First-principles data

## tetragonal CaLa2ThN4 (space group No. 139), (100)-oriented surface, d_slab = 12.8 Å
r2SCAN results
CBM depth below vacuum: 1.69 eV

## monoclinic Sb6S2Te7 (space group No. 12), I incorporated on the Te sublattice (site 2 of 4), on 1 of 21 sublattice sites
BEEF-vdW results
remark: doubtful: it includes the strain energy of another functional's geometry
energy of substitution: -0.29 eV

## ZrCuGa (space group F-43m), Sc substituting for Zr, 1 in 8
r²SCAN+SOC results
density of states within about 0.4 eV of the Fermi energy: 0.493 states/eV per atom

## Cd2ZnSeSTe (space group Cm)
PBEsol+D3(BJ) results
remark: doubtful: it includes the strain energy of another functional's geometry
enthalpy of formation: -0.40 eV/atom

## Ga2PAs (space group P21/m)
r2SCAN results
lattice constant a: 6.799 Å
b-axis lattice constant: 3.926 Å
unit-cell edge length c: 6.885 Å

## orthorhombic Ca2RhPdSn4 (space group No. 38), Mn incorporated on the Rh sublattice, on 1 of 4 sublattice sites
MACE-MPA-0 (machine-learned potential) results
energy of substitution: 1.62 eV

## monoclinic TiPt3SSe7 (space group No. 8), Sb incorporated on the Pt sublattice (site 3 of 3), on 1 of 6 sublattice sites
HSE06+D3(BJ) results
calculated highest occupied to lowest unoccupied eigenvalue gap: 0.000 eV

## tetragonal HfIrSb (space group No. 111)
PBEsol results
average volume per atom: 21.1 A^3/atom

## monoclinic RbNaCuSb (space group No. 11)
MACE-MPA-0 (machine-learned potential) results
enthalpy of formation: -0.28 eV/atom

## ZrNb2N3 (space group P-6m2), neutral N vacancy (site 1 of 3), 48-atom cell
HSE06 results
density of states within about 0.4 eV of the Fermi energy: 0.257 states/eV per atom

## La2Zn2Al3 (space group Cmcm)
mBEEF results
remark: doubtful: it includes the strain energy of another functional's geometry
enthalpy of formation: -0.44 eV/atom

## tetragonal MoPd6Al (space group No. 123), neutral vacant Al site, 32-atom host supercell, chemical potentials taken from the elemental phases
r2SCAN results
remark: doubtful: it includes the strain energy of another functional's geometry
formation energy: 2.62 eV

## monoclinic YClBr2 (space group No. 12), free-standing 2D crystal, 5 ML
r²SCAN+D3(BJ) results
average nearest-neighbor distance: 2.719 Å
thickness excluding van der Waals radii: 28.35 Å
avg. interlayer spacing: 6.290 Å

## hexagonal SrAgSi (space group No. 194), Ca incorporated on the Sr sublattice, on 1 of 8 sublattice sites
r²SCAN+SOC results
remark: doubtful: it includes the strain energy of another functional's geometry
energy of substitution: 0.14 eV

## tetragonal Ir (space group No. 139), substitutional Nb, on 1 of 36 sublattice sites
r²SCAN+SOC results
density of states within about 0.4 eV of the Fermi energy: 0.882 states/eV per atom

## β-RbCrCl3 (space group No. 12), (100)-oriented surface, d_slab = 12.0 Å
LDA results
remark: not the ground state
CBM depth below vacuum: 3.47 eV

## tetragonal SrIrBN (space group No. 129), (100)-oriented surface, d_slab = 16.9 Å
optB88-vdW results
density of states within about 0.2 eV of the Fermi energy: 0.486 states/eV per atom

## trigonal Co2AlGe2 (space group No. 164), (0001)-oriented surface, d_slab = 14.1 Å
PBEsol results
surface energy σ: 1.24 J m-2

## hexagonal Ba2AgAuAs2 (space group No. 187)
r²SCAN+SOC results
remark: doubtful: it includes the strain energy of another functional's geometry
enthalpy of formation: -1.02 eV/atom

## cubic Li2O (space group No. 225), Bi incorporated on the Li sublattice, on 1 of 32 sublattice sites
HSE06 results
calculated largest eigenvalue gap in the neighborhood of the Fermi level: 2.448 eV
calculated highest occupied to lowest unoccupied eigenvalue gap: 2.448 eV
experiment: undoped Li2O (Fm-3m): band gap = 8.0 eV

## cubic BaPt4In (space group No. 216)
r2SCAN results
lattice constant a: 7.797 Å

## tetragonal ordered Zr2Si0.5Ge0.5AsTe2 (space group No. 121)
rev-vdW-DF2 results
average volume per atom: 21.8 A^3/atom

## tetragonal Ta5Sb4 (space group No. 87)
HISS results
calculated E_g: 0.00 eV

## monoclinic ordered WSSe0.5Te0.5 (space group No. 8), free-standing 2D crystal, 1-layer slab
HSE06+D3 results
calculated direct band gap: 2.042 eV